## HfZrO4 in P-4m2
HSE06@PBE results
calculated smallest valence-to-conduction band gap at the same k-point: 6.347 eV

## InBN2 in P3m1, No. 156
PBE0@PBE results
calculated smallest valence-to-conduction band gap at the same k-point: 2.501 eV

## NaBiF2I2 in P4mm, No. 99
WC results
calculated smallest valence-to-conduction band gap at the same k-point: 1.493 eV

## ZrTiS2Se2, sheet, +2% uniaxial strain along a shortest lattice vector, other dimensions held
PBE results
remark: doubtful: the gap is so narrow that the bands may be crossed or inverted
calculated smallest valence-to-conduction band gap at the same k-point: 0.226 eV

## Pb2HfTiO6 in R3m
HSEsol results
calculated smallest valence-to-conduction band gap at the same k-point: 4.223 eV

## PbSn4Te5 in I4/mmm, No. 139, biaxial ε∥ = +3%, (100) plane
HSEsol results
calculated smallest valence-to-conduction band gap at the same k-point: 0.348 eV

## Hf2S3O in P2_1, No. 4, biaxial ε∥ = -1.6%, (100) plane
HSE06@PBE results
calculated smallest valence-to-conduction band gap at the same k-point: 2.567 eV

## Al2PSb in R3m, No. 160
PBE+D3 results
calculated smallest valence-to-conduction band gap at the same k-point: 0.459 eV

## SnGeO4 in P321, No. 150
r2SCAN results
calculated smallest valence-to-conduction band gap at the same k-point: 2.918 eV

## Mg2H2GeO5 in Imm2, +1.5% shear strain between [010] and [001]
GLLB-SC results
calculated smallest valence-to-conduction band gap at the same k-point: 7.443 eV

## W2MoO9 in P-3m1, No. 164, uniaxial strain ε = -1.5% along [0001]
HSE06@PBE results
calculated smallest valence-to-conduction band gap at the same k-point: 2.154 eV

## GeO2 in I-4m2, No. 119
LDA results
calculated smallest valence-to-conduction band gap at the same k-point: 4.108 eV
measured: GeO2 (rutile, P42/mnm): band gap 4.68 eV (10 K, optical absorption)

## Ta3N5 in Imm2, No. 44, biaxial ε∥ = +1.5%, (001) plane
GLLB-SC results
calculated smallest valence-to-conduction band gap at the same k-point: 2.754 eV

## cubic perovskite CaHfO3 in Pm-3m, No. 221, at a pressure of 6 GPa
HSE06@PBE results
calculated smallest valence-to-conduction band gap at the same k-point: 5.946 eV

## ZrSSe, 2D form
HSEsol results
calculated smallest valence-to-conduction band gap at the same k-point: 1.928 eV

## CdZn3Se4 in P-43m, No. 215, biaxial ε∥ = +1.6%, (001) plane
AM05 results
calculated smallest valence-to-conduction band gap at the same k-point: 1.139 eV
measured: CdZn3Se4 (alloy, F-43m): band gap 2.46 eV (film, 15 K, photoluminescence)